Simulation summary

Crystal  Space group  System  Method  Volume [Å³/atom]  experimental value
rhombohedral Fe1 Ni1  R-3m  ε_biax = +1% in the (0001) plane  PBEsol  11.0  unstrained Fe1 Ni1 (P4/mmm): volume 11.49 Å³/atom (diffraction)